Computed values

| Compound | Space group | expt. | Theory | Remark | Elastic constant C33 [GPa] | Elastic constant C44 [GPa] | Elastic constant C66 [GPa] |
|---|---|---|---|---|---|---|---|
| B2 ruthenium monoaluminide | - | - | PBE+D3 | - | 343 | 138 | 138 |
| cubic Laves phase lanthanum dialuminide | Fd3̄m | - | GGA-PBE | - | 138 | 41.3 | 41.3 |
| cubic Laves phase yttrium dialuminide | - | - | r²SCAN+D3 | - | 196 | 65.7 | 65.7 |
| C15 TaV₂ | Fd3̄m | - | vdW-DF-cx | - | 270 | 31.3 | 31.3 |
| vanadium metal | Im3̄m | C44 = 43 GPa (single crystal, 300 K) | revPBE+D3 | - | 311 | 27.4 | 27.4 |
| chalcopyrite cadmium tin diarsenide | - | - | r²SCAN+D4 | - | 77.0 | 35.6 | 34.4 |
| Cs2AgBiBr6 | Fm-3m | C44 = 10.1 GPa (single crystal, 293 K, Brillouin light scattering) | GGA-PBE | - | 31.5 | 6.6 | 6.6 |
| rutile FeF2 | P42/mnm | C33 = 184 GPa (1.5 K) | MS2 | - | 172 | 33.4 | 76.8 |
| gadolinium hexaboride | Pm3̄m | C44 = 42 GPa (single crystal, 200 K, ultrasonic) | vdW-DF-cx | - | 465 | 48.8 | 48.8 |
| alpha-arsenic | - | C33 = 58.7 GPa (single crystal, ultrasonic pulse echo), C44 = 22.5 GPa (trigonal, single crystal, 298 K), C66 = 50 GPa (single crystal, ultrasonic pulse echo) | GGA-PBEsol | - | 58.3 | 51.9 | 52.7 |
| AlB2-type vanadium diboride | - | - | r²SCANh | - | 553 | 245 | 309 |
| monazite europium orthophosphate | - | - | r²SCAN+D4 | - | 202 | 55.4 | 53.3 |
| cubic perovskite barium zirconium oxide | - | - | SCAN | - | 315 | 92.3 | 92.3 |
| cubanite (CuFe₂S₃) | Pnma | - | RPBE | - | 90.3 | 24.2 | 17.9 |
| kagome-staircase nickel orthovanadate | - | - | PBE+D3 | D3 may have made this false | 225 | 59.4 | 62.2 |
| rutile-type zinc(II) fluoride | - | C33 = 192.2 GPa, C44 = 39.5 GPa, C66 = 80.7 GPa | B3LYP | - | 194 | 36.0 | 77.9 |
| rock-salt baria | - | C44 = 33.7 GPa (experimental value quoted from Madelung's handbook) | AM05 | - | 125 | 35.3 | 35.3 |
| delafossite CoPdO2 | R-3m | - | optB86b-vdW | - | 546 | 57.8 | 98.3 |
| spinel zinc iron oxide | Fd3̄m | C44 = 75.9 GPa (single crystal, 0 K, ultrasound velocity) | BLYP | - | 195 | 76.5 | 76.5 |
| V₂GeC | P6₃/mmc | - | vdW-DF3-opt2 | - | 287 | 155 | 84.7 |
| modified-fluorite ruthenia | - | C44 = 144 GPa (cubic Pa-3, Brillouin scattering) | r²SCAN+rVV10 | - | 459 | 178 | 178 |
| Mg₁₀Si₃O₁₄(OH)₄ | Pnn2 | - | DFT-LDA | - | 294 | 94.1 | 94.0 |
| AuGa2 | Fm-3m | - | SCAN | - | 123 | 30.5 | 30.5 |
| Ti2AlN | P63/mmc | - | r²SCAN+D3 | - | 324 | 145 | 138 |